Computed values

With GW (G0W0@LDA), we obtain for T2-Al2C2Mg (at 8 GPa) a calculated smallest direct gap of 3.926 eV.
Calculations on zinc-blende AlAs [F-43m] (-3.6% uniaxial strain along [110], other dimensions held) with AM05 yield a reciprocal of the direction-averaged inverse hole effective mass of 0.245 m₀, an E_strained − E_unstrained of 12.90 meV/atom and a uniaxial stress (+ tensile, − compressive) of -5.102 GPa.
With MACE-MPA-0 (machine-learned potential), we obtain for TaAs2 [I4/mmm] an atomic volume of 17 Å³ per atom.
Calculations on Ca4O3S [No. 221] with revPBE+D3(BJ) (remark: doubtful: the cell and its end members may not have kept one structure) yield an energy of mixing ΔE_mix (reference states: CaO and CaS, both in space group Fm-3m) of 243.8 meV/atom.
Calculations on Y2InCu3O6 [C2/m] with PBEsol yield an atomic volume of 15 Å³ per atom.
Experimentally, MgO3Zn2 (alloy, P63mc) has a band gap of 3.99 eV (film, optical transmission). With PBEsol, we obtain for MgO3Zn2 [No. 119] a calculated energy gap of 1.4 eV.
With PBEsol, we obtain for AsCl6Li [No. 148] a C33 of 41.43 GPa, a C44 of 7.97 GPa, a Poisson's ratio (Voigt–Reuss–Hill average) of 0.291, a longitudinal wave velocity of the polycrystalline aggregate of 3.209 km/s, a speed of sound (shear waves, polycrystal) of 1.743 km/s and a θD^el of 206.2 K.
Calculations on Ir2PtRh [No. 99] with r2SCAN yield a (ρλ)_avg over directions of 4.916 10⁻¹⁶ Ω m², a ρ0λ within the basal plane of 4.341 10⁻¹⁶ Ω m², an out-of-plane (c-axis) ρλ product of 6.688 10⁻¹⁶ Ω m², a Poisson's ratio (Voigt–Reuss–Hill average) of 0.275, a longitudinal wave velocity of the polycrystalline aggregate of 5.265 km/s and a speed of sound (shear waves, polycrystal) of 2.933 km/s.
Calculations on NbW3 [No. 123] with PET-MAD-S 1.6 (machine-learned potential) yield an atomic volume of 16 Å³ per atom.
With PBEsol, we obtain for WSiC2 [P-4m2] a B0 of 222 GPa.
With PBEsol, we obtain for Ga3Ta [No. 221] (remark: doubtful) a mean magnitude of the group velocity on the Fermi surface of 5.077 10⁵ m/s.
With r2SCAN, we obtain for AlNbRhRu [No. 99] a ρ0λ within the basal plane of 10.31 10⁻¹⁶ Ω m² and an out-of-plane (c-axis) ρλ product of 12.09 10⁻¹⁶ Ω m².
Calculations on ordered InP0.5As0.5 [No. 115] with PBEsol (remark: without LO-TO splitting) yield a highest-frequency Γ mode without LO–TO splitting of 310 1/cm.
Calculations on cubic CNb (+1% biaxial strain in the (001) plane) with PBEsol yield a ρ0λ within the basal plane of 7.190 10⁻¹⁶ Ω m², an out-of-plane (c-axis) ρλ product of 7.211 10⁻¹⁶ Ω m², an E_strained − E_unstrained of 5.433 meV/atom and a mean in-plane normal stress in the tension-positive convention of 7.595 GPa.
With HSE06, we obtain for ordered Mg0.5Zn0.5Te [No. 115] (-1.5% biaxial strain in the (001) plane) a calculated smallest direct gap of 2.530 eV.
In the lab, unstrained Mg2Si (Fm-3m) shows a smallest direct gap of 2.17 eV (roughly, at 77 K, by reflectivity). With WC, we obtain for Mg2Si [Fm-3m] (-1.6% uniaxial strain along [111]) (remark: doubtful: the gap is so narrow that the bands may be crossed or inverted) a calculated smallest direct gap of 1.816 eV.
As measured, unstrained MgSe (cubic) has a density of 4.2 g/cm³. As measured, unstrained MgSe (hexagonal, P63mc) has a = 4.145, c = 6.723 Å. Calculations on B4 MgSe (-1% biaxial strain in the (0001) plane) with PBEsol yield a unit-cell parameter a of 4.177 angstrom, a cell length c of 6.852 angstrom, a density of 3.313 g cm⁻³, a nearest-neighbor distance averaged over all atoms of 2.558 angstrom, a minimum first-shell coordination distance d_min of Se of 2.558 angstrom and a largest Se–ligand distance in the first coordination shell of 2.572 angstrom.
With PBEsol, we obtain for zinc-blende InP [No. 216] (+2.4% uniaxial strain along [111], other dimensions held) a nearest-neighbor distance averaged over all atoms of 2.562 angstrom, a minimum first-shell coordination distance d_min of In of 2.562 angstrom and a largest In–ligand distance in the first coordination shell of 2.583 angstrom.
With PBEsol, we obtain for NbSiZr [No. 156] a softest optical mode frequency at q = 0 (negative if unstable) of 168.3 1/cm.
Experimentally, unstrained CdTe (F-43m) has a hole mass of 0.72 m_e. Calculations on zinc-blende CdTe [F-43m] (+3.6% biaxial strain in the (001) plane, other dimensions held) with PBEsol yield a reciprocal of the direction-averaged inverse hole effective mass of 0.093 m₀, an E_strained − E_unstrained of 22.36 meV/atom and a mean in-plane normal stress in the tension-positive convention of 2.719 GPa.
Calculations on ordered In0.5Al0.5N [No. 160] (+0.5% biaxial strain in the (0001) plane) with PET-MAD-S 1.6 (machine-learned potential) yield an E_strained − E_unstrained of 0.725 meV/atom and a mean in-plane normal stress in the tension-positive convention of 1.785 GPa.
Calculations on AlInSi [No. 216] with PET-OMat-S (machine-learned potential) yield a C11 of 31.25 GPa, a C12 of 47.16 GPa and a C44 of -20.99 GPa.
Calculations on AsAuBa [No. 187] with SevenNet-0 (machine-learned potential) yield a Voigt–Reuss–Hill shear modulus of 17.34 GPa, an E_Hill of 46.36 GPa, a C11 of 88.58 GPa, a C12 of 52.28 GPa, a C13 of 28.83 GPa and a C33 of 53.97 GPa.
With LDA, we obtain for ordered Ga0.5Al0.5P [No. 115] a reciprocal of the direction-averaged inverse hole effective mass of 0.263 m₀.
With WC, we obtain for AlRh2Sc [No. 123] a density of electronic states g(E) within roughly 0.4 eV on either side of the Fermi level of 0.225 states/eV per atom.
When Ca2N2Zn (I4/mmm) is measured, a = 3.583, c = 12.658 Å. Calculations on Ca2N2Zn [No. 139] with PBEsol yield a unit-cell parameter a of 3.550 angstrom, a cell length c of 12.46 angstrom, a density of 3.670 g cm⁻³, a nearest-neighbor distance averaged over all atoms of 2.044 angstrom, a minimum first-shell coordination distance d_min of Zn of 1.824 angstrom and a largest Zn–ligand distance in the first coordination shell of 1.824 angstrom.
Calculations on ordered Ge0.25Si0.75 [No. 156] with PBEsol yield an atomic volume of 21 Å³ per atom.
Calculations on Mo3N4V [No. 187] with PBEsol yield a B0 of 374 GPa.
Calculations on Mg2HgSSe2 [I-4m2] with PBEsol yield a B0 of 52 GPa.
Measurements on CMgO3 (R-3c) find a formation enthalpy of -266 kcal/mol (298 K). Calculations on magnesite (CMgO3) [No. 167] with PBEsol yield a formation energy of -2.1 eV per atom.
With r2SCAN, we obtain for Al5W [No. 182] a density of electronic states g(E) within roughly 0.4 eV on either side of the Fermi level of 0.173 states/eV per atom.
With r2SCAN, we obtain for B6Mo2V [No. 166] a density of electronic states g(E) within roughly 0.4 eV on either side of the Fermi level of 0.440 states/eV per atom.